Simulation summary

At the BLYP level, delta′-LiAl3 shows a bulk modulus B0 of 51 GPa.
According to optB88-vdW, IrSn2 in #225 has a V/N of 22 Å^3/atom. Experimentally, IrSn2 (Fm-3m) has a volume of 21.22 Å³/atom (diffraction).
According to revPBE, pyrite-type MnSe2 in Pa-3 has a V/N of 22 Å^3/atom. As measured, MnSe2 (Pa-3) has a volume of 22.02 Å³/atom (diffraction).
According to AM05, CsCl-type thallous chloride has a bulk modulus B0 of 24 GPa. When it is measured, the bulk modulus is 23.6 GPa (cubic, single crystal, 293 K, from single-crystal elastic constants).